Calculated properties

A neutral selenium vacancy in rhombohedral ScInSe2 (R-3m, #166) was studied in r²SCAN+rVV10, where its change in total cell magnetization due to one vacancy equals 0.00 Bohr magnetons. Within r²SCAN+rVV10, a (100) slab of tetragonal Al3SbP2 (I-4m2, #119) is found to have a surface formation energy of 0.9 J/m2. trigonal Mg2P7Br (P-31m, #162) was studied in DD-r²SCANH with spin-orbit coupling, where its DD-r²SCANH direct–fundamental gap difference E_g,dir − E_g equals 0.00 eV. Within r²SCAN, monoclinic ZrNbO4 (C2/m, #12) is found to have a mass density of 4.90 g/cm³, an energy relative to competing phases of 110 meV atom⁻¹ and a cohesion energy of 7.07 eV/atom. monoclinic LiMg4AlV4O10 (C2/m, #12) was studied in r²SCAN+U, where its maximum magnetic moment on an individual atom equals 2.17 Bohr magnetons, its saturation magnetic polarisation J_s equals 0.00 T and its magnetic energy difference ΔE = E_other − E_FM (lowest-energy other order) equals -219 meV per magnetic atom. monoclinic MgAl3SnN5 (P21, #4) was studied in HSE, where its theoretical band gap equals 3.8 eV. Within r²SCAN+rVV10, orthorhombic La2HfTe4S (Pbam, #55) is found to have a theoretical band gap of 0.0 eV. trigonal Si3SbBr (P3m1, #156) was studied in r²SCAN+rVV10, where its barrier height for layer gliding equals 0.94 meV/Å^2 and its barrier height for layer gliding (at the higher-barrier gap where there are two) equals 0.94 meV/Å^2. Within r²SCAN, a (100) slab of orthorhombic Sc3ReC4 (Immm, #71) is found to have a work function of 3.4 eV. Measurements on BaZn2As2 (tetragonal ThCr2Si2-type (beta), I4/mmm) find a band gap of 0.23 eV (ceramic, four-probe dc conductivity). Within HSE, trigonal BaZn2As2 (P-3m1, #164) is found to have a theoretical direct band gap of 1.04 eV and a theoretical E_g^SOC of 0.84 eV. orthorhombic MgAu2HfO4 (Pbcn, #60) was studied in r²SCAN, where its total magnetic moment per atom equals 0.0 μB per atom. W10FeAl (P3m1) was studied in r²SCAN, where its mass density equals 17.14 g/cm³, its energy relative to competing phases equals 91 meV atom⁻¹, its cohesion energy equals 7.28 eV/atom and its DOS at the Fermi level equals 0.43 per eV per atom. trigonal Co4(TeO6)(TeO3) (P-3, #147) was studied in r²SCAN+U+rVV10, where its shear modulus equals 41 GPa and its elastic modulus (E) equals 105 GPa. Within r²SCAN, the (113) surface of W2ReFeB3 (Cmcm) is found to have a surface formation energy of 2.7 J/m2. trigonal InGeAsO6 (P-31c, #163) was studied in G₀W₀@r²SCAN, where its theoretical G0W0 band gap equals 4.63 eV. orthorhombic Ca2LaYGa2O8 (Pmc21, #26) was studied in HSE, where its theoretical band gap equals 5.6 eV.